DFT results

α-strontium orthophosphate was studied in HSE06 hybrid DFT, where its optical permittivity ε<sub>opt</sub> equals 2.88, its optical refractive index equals 1.70, its n<sub>max</sub> − n<sub>min</sub> equals 0.011, its optical reflectivity at photon energies below E<sub>g</sub> equals 0.067 and its high-frequency polarizability α<sub>∞</sub> equals 15.3 Å³ per formula unit. Within r2SCAN+U and HSE06, Rb4Fe2O5 (C2/c) is found to have an optical permittivity ε<sub>opt</sub> of 3.01, an ε<sub>0</sub> − ε<sub>∞</sub> of 5.93, an optical refractive index of 1.73, a n<sub>max</sub> − n<sub>min</sub> of 0.177, an optical reflectivity at photon energies below E<sub>g</sub> of 0.072 and a high-frequency polarizability α<sub>∞</sub> of 21.0 Å³ per formula unit. Within r2SCAN+rVV10 and HSE06, CuS2O6F2 (P-1) is found to have an optical permittivity ε<sub>opt</sub> of 2.37, an ε<sub>0</sub> − ε<sub>∞</sub> of 1.86, an optical refractive index of 1.54, a n<sub>max</sub> − n<sub>min</sub> of 0.112, an optical reflectivity at photon energies below E<sub>g</sub> of 0.045 and a high-frequency polarizability α<sub>∞</sub> of 10.5 Å³ per formula unit. SrCa<sub>8</sub>Sb<sub>6</sub> (#148) was studied in HSE06 hybrid DFT, where its optical permittivity ε<sub>opt</sub> equals 7.40, its optical refractive index equals 2.72, its n<sub>max</sub> − n<sub>min</sub> equals 0.118, its optical reflectivity at photon energies below E<sub>g</sub> equals 0.214 and its high-frequency polarizability α<sub>∞</sub> equals 83.7 Å³ per formula unit. NiGaO<sub>3</sub> (#2) was studied in HSE06 hybrid DFT, where its optical permittivity ε<sub>opt</sub> equals 5.94, its optical refractive index equals 2.44, its n<sub>max</sub> − n<sub>min</sub> equals 0.413, its optical reflectivity at photon energies below E<sub>g</sub> equals 0.175 and its high-frequency polarizability α<sub>∞</sub> equals 7.01 Å³ per formula unit. GaSnMoO<sub>6</sub> (#102) was studied in HSE06 hybrid DFT, where its optical permittivity ε<sub>opt</sub> equals 5.05, its optical refractive index equals 2.25, its n<sub>max</sub> − n<sub>min</sub> equals 0.152, its optical reflectivity at photon energies below E<sub>g</sub> equals 0.147 and its high-frequency polarizability α<sub>∞</sub> equals 13.6 Å³ per formula unit. Within r2SCAN and r2SCAN+rVV10, Cs<sub>6</sub>OCl<sub>4</sub> (#167) is found to have an optical permittivity ε<sub>opt</sub> of 2.69, an ε<sub>0</sub> − ε<sub>∞</sub> of 4.00, an optical refractive index of 1.64, a n<sub>max</sub> − n<sub>min</sub> of 0.001, an optical reflectivity at photon energies below E<sub>g</sub> of 0.059 and a high-frequency polarizability α<sub>∞</sub> of 35.4 Å³ per formula unit. Mg<sub>14</sub>CdZnO<sub>16</sub> (#123) was studied in HSE06 hybrid DFT, where its optical permittivity ε<sub>opt</sub> equals 3.17, its optical refractive index equals 1.78, its n<sub>max</sub> − n<sub>min</sub> equals 0.013, its optical reflectivity at photon energies below E<sub>g</sub> equals 0.079 and its high-frequency polarizability α<sub>∞</sub> equals 30.9 Å³ per formula unit. monoclinic MnSO<sub>3</sub>·3H<sub>2</sub>O was studied in r2SCAN+U+rVV10 and HSE06, where its optical permittivity ε<sub>opt</sub> equals 2.58, its ε<sub>0</sub> − ε<sub>∞</sub> equals 3.40, its optical refractive index equals 1.61, its n<sub>max</sub> − n<sub>min</sub> equals 0.045, its optical reflectivity at photon energies below E<sub>g</sub> equals 0.054 and its high-frequency polarizability α<sub>∞</sub> equals 10.3 Å³ per formula unit. As measured, MnSO3(H2O)3 (gravegliaite, Pnma) has a refractive index of 1.596 (single crystal, at 589 nm, middle principal value). TaMnCoGa (#216) was studied in HSE06 hybrid DFT, where its optical permittivity ε<sub>opt</sub> equals 22.9, its optical refractive index equals 4.78, its n<sub>max</sub> − n<sub>min</sub> equals 0.000, its optical reflectivity at photon energies below E<sub>g</sub> equals 0.428 and its high-frequency polarizability α<sub>∞</sub> equals 10.7 Å³ per formula unit. Within r2SCAN and r2SCAN+rVV10, PbMo<sub>2</sub>O<sub>5</sub>(SeO<sub>3</sub>)<sub>2</sub> (#2) is found to have an optical permittivity ε<sub>opt</sub> of 4.32, an ε<sub>0</sub> − ε<sub>∞</sub> of 13.6, an optical refractive index of 2.08, a n<sub>max</sub> − n<sub>min</sub> of 0.373, an optical reflectivity at photon energies below E<sub>g</sub> of 0.123 and a high-frequency polarizability α<sub>∞</sub> of 29.2 Å³ per formula unit. MnAlO<sub>3</sub> (#2) was studied in HSE06 hybrid DFT, where its optical permittivity ε<sub>opt</sub> equals 4.26, its optical refractive index equals 2.07, its n<sub>max</sub> − n<sub>min</sub> equals 0.267, its optical reflectivity at photon energies below E<sub>g</sub> equals 0.121 and its high-frequency polarizability α<sub>∞</sub> equals 5.86 Å³ per formula unit. Within r2SCAN+U and HSE06, K<sub>2</sub>Co(SeO<sub>4</sub>)<sub>2</sub>·2H<sub>2</sub>O (#2) is found to have an optical permittivity ε<sub>opt</sub> of 2.52, an ε<sub>0</sub> − ε<sub>∞</sub> of 3.42, an optical refractive index of 1.59, a n<sub>max</sub> − n<sub>min</sub> of 0.095, an optical reflectivity at photon energies below E<sub>g</sub> of 0.051 and a high-frequency polarizability α<sub>∞</sub> of 19.1 Å³ per formula unit. Within HSE06 hybrid DFT, Cu<sub>6</sub>GeWS<sub>8</sub> (#186) is found to have an optical permittivity ε<sub>opt</sub> of 6.21, an optical refractive index of 2.49, a n<sub>max</sub> − n<sub>min</sub> of 0.014, an optical reflectivity at photon energies below E<sub>g</sub> of 0.183 and a high-frequency polarizability α<sub>∞</sub> of 45.8 Å³ per formula unit. Within r2SCAN meta-GGA, Sr4Cu2O7 (P21/c) is found to have an optical permittivity ε<sub>opt</sub> of 6.64, an ε<sub>0</sub> − ε<sub>∞</sub> of 7.91, an optical refractive index of 2.58, a n<sub>max</sub> − n<sub>min</sub> of 0.311, an optical reflectivity at photon energies below E<sub>g</sub> of 0.194 and a high-frequency polarizability α<sub>∞</sub> of 28.0 Å³ per formula unit. Within r2SCAN and r2SCAN+rVV10, MgCd<sub>2</sub>Se<sub>3</sub> (#44) is found to have an optical permittivity ε<sub>opt</sub> of 5.54, an ε<sub>0</sub> − ε<sub>∞</sub> of 2.98, an optical refractive index of 2.35, a n<sub>max</sub> − n<sub>min</sub> of 0.014, an optical reflectivity at photon energies below E<sub>g</sub> of 0.163 and a high-frequency polarizability α<sub>∞</sub> of 23.8 Å³ per formula unit. Within HSE06 hybrid DFT, TiP2S6 (Fdd2) is found to have an optical permittivity ε<sub>opt</sub> of 5.06, an optical refractive index of 2.25, a n<sub>max</sub> − n<sub>min</sub> of 0.508, an optical reflectivity at photon energies below E<sub>g</sub> of 0.148 and a high-frequency polarizability α<sub>∞</sub> of 32.6 Å³ per formula unit. BaGeRuO<sub>6</sub> (#149) was studied in HSE06 hybrid DFT, where its optical permittivity ε<sub>opt</sub> equals 4.58, its optical refractive index equals 2.14, its n<sub>max</sub> − n<sub>min</sub> equals 0.371, its optical reflectivity at photon energies below E<sub>g</sub> equals 0.132 and its high-frequency polarizability α<sub>∞</sub> equals 16.8 Å³ per formula unit. CuAs<sub>2</sub>O<sub>6</sub> (#12) was studied in HSE06 hybrid DFT, where its optical permittivity ε<sub>opt</sub> equals 3.92, its optical refractive index equals 1.98, its n<sub>max</sub> − n<sub>min</sub> equals 0.168, its optical reflectivity at photon energies below E<sub>g</sub> equals 0.108 and its high-frequency polarizability α<sub>∞</sub> equals 10.5 Å³ per formula unit. cubic caesium cadmium chloride (#221) was studied in r2SCAN and r2SCAN+rVV10, where its optical permittivity ε<sub>opt</sub> equals 3.21, its ε<sub>0</sub> − ε<sub>∞</sub> equals 6.07, its optical refractive index equals 1.79, its n<sub>max</sub> − n<sub>min</sub> equals 0.000, its optical reflectivity at photon energies below E<sub>g</sub> equals 0.080 and its high-frequency polarizability α<sub>∞</sub> equals 14.4 Å³ per formula unit. Experiment gives CsCdCl3 (P63/mmc) a refractive index of 1.737 (at 589 nm, in the basal plane, grain immersion in white light). Within r2SCAN and r2SCAN+rVV10, monoclinic cesium tetraiodocadmate (#11) is found to have an optical permittivity ε<sub>opt</sub> of 3.27, an ε<sub>0</sub> − ε<sub>∞</sub> of 4.92, an optical refractive index of 1.81, a n<sub>max</sub> − n<sub>min</sub> of 0.023, an optical reflectivity at photon energies below E<sub>g</sub> of 0.083 and a high-frequency polarizability α<sub>∞</sub> of 34.1 Å³ per formula unit. Mg<sub>4</sub>Te<sub>3</sub>S (#31) was studied in r2SCAN and r2SCAN+rVV10, where its optical permittivity ε<sub>opt</sub> equals 4.77, its ε<sub>0</sub> − ε<sub>∞</sub> equals 2.48, its optical refractive index equals 2.18, its n<sub>max</sub> − n<sub>min</sub> equals 0.032, its optical reflectivity at photon energies below E<sub>g</sub> equals 0.138 and its high-frequency polarizability α<sub>∞</sub> equals 32.2 Å³ per formula unit. orthorhombic barium disilicide was studied in r2SCAN meta-GGA, where its optical permittivity ε<sub>opt</sub> equals 10.3, its ε<sub>0</sub> − ε<sub>∞</sub> equals 6.96, its optical refractive index equals 3.21, its n<sub>max</sub> − n<sub>min</sub> equals 0.053, its optical reflectivity at photon energies below E<sub>g</sub> equals 0.276 and its high-frequency polarizability α<sub>∞</sub> equals 16.0 Å³ per formula unit. Ca<sub>3</sub>SnH<sub>2</sub> (#63) was studied in HSE06 hybrid DFT, where its optical permittivity ε<sub>opt</sub> equals 11.0, its optical refractive index equals 3.32, its n<sub>max</sub> − n<sub>min</sub> equals 0.257, its optical reflectivity at photon energies below E<sub>g</sub> equals 0.289 and its high-frequency polarizability α<sub>∞</sub> equals 24.2 Å³ per formula unit. Within r2SCAN meta-GGA, potassium 5-azidotetrazolate (KCN<sub>7</sub>) (#14) is found to have an optical permittivity ε<sub>opt</sub> of 2.46, an ε<sub>0</sub> − ε<sub>∞</sub> of 1.86, an optical refractive index of 1.57, a n<sub>max</sub> − n<sub>min</sub> of 0.390, an optical reflectivity at photon energies below E<sub>g</sub> of 0.049 and a high-frequency polarizability α<sub>∞</sub> of 10.4 Å³ per formula unit. SrAl<sub>2</sub>Te<sub>4</sub> (#125) was studied in HSE06 hybrid DFT, where its optical permittivity ε<sub>opt</sub> equals 6.51, its optical refractive index equals 2.55, its n<sub>max</sub> − n<sub>min</sub> equals 0.263, its optical reflectivity at photon energies below E<sub>g</sub> equals 0.191 and its high-frequency polarizability α<sub>∞</sub> equals 35.7 Å³ per formula unit. Within r2SCAN+U and HSE06, TlMnF<sub>4</sub>·H<sub>2</sub>O (#15) is found to have an optical permittivity ε<sub>opt</sub> of 2.68, an ε<sub>0</sub> − ε<sub>∞</sub> of 8.07, an optical refractive index of 1.64, a n<sub>max</sub> − n<sub>min</sub> of 0.048, an optical reflectivity at photon energies below E<sub>g</sub> of 0.058 and a high-frequency polarizability α<sub>∞</sub> of 9.74 Å³ per formula unit. Within HSE06 hybrid DFT, CaMnP2O7 (calcium manganese diphosphate) (P-1) is found to have an optical permittivity ε<sub>opt</sub> of 2.78, an optical refractive index of 1.67, a n<sub>max</sub> − n<sub>min</sub> of 0.015, an optical reflectivity at photon energies below E<sub>g</sub> of 0.063 and a high-frequency polarizability α<sub>∞</sub> of 11.6 Å³ per formula unit. Within HSE06 hybrid DFT, Na<sub>2</sub>Mn<sub>2</sub>O<sub>3</sub> (#96) is found to have an optical permittivity ε<sub>opt</sub> of 3.45, an optical refractive index of 1.86, a n<sub>max</sub> − n<sub>min</sub> of 0.008, an optical reflectivity at photon energies below E<sub>g</sub> of 0.090 and a high-frequency polarizability α<sub>∞</sub> of 10.1 Å³ per formula unit. BaGdCl<sub>5</sub> (#15) was studied in HSE06 hybrid DFT, where its optical permittivity ε<sub>opt</sub> equals 3.39, its optical refractive index equals 1.84, its n<sub>max</sub> − n<sub>min</sub> equals 0.034, its optical reflectivity at photon energies below E<sub>g</sub> equals 0.087 and its high-frequency polarizability α<sub>∞</sub> equals 18.9 Å³ per formula unit. SrBiSe<sub>2</sub>F (#129) was studied in r2SCAN and r2SCAN+rVV10 (remark: has imaginary modes), where its optical permittivity ε<sub>opt</sub> equals 13.7, its optical refractive index equals 3.71, its n<sub>max</sub> − n<sub>min</sub> equals 1.861, its optical reflectivity at photon energies below E<sub>g</sub> equals 0.331, its high-frequency polarizability α<sub>∞</sub> equals 24.0 Å³ per formula unit and its max. polar LO freq. equals 370 cm^-1. K<sub>2</sub>Cr<sub>3</sub>Cl<sub>2</sub>F<sub>6</sub> (#14) was studied in HSE06 hybrid DFT, where its optical permittivity ε<sub>opt</sub> equals 2.48, its optical refractive index equals 1.58, its n<sub>max</sub> − n<sub>min</sub> equals 0.095, its optical reflectivity at photon energies below E<sub>g</sub> equals 0.050 and its high-frequency polarizability α<sub>∞</sub> equals 18.1 Å³ per formula unit.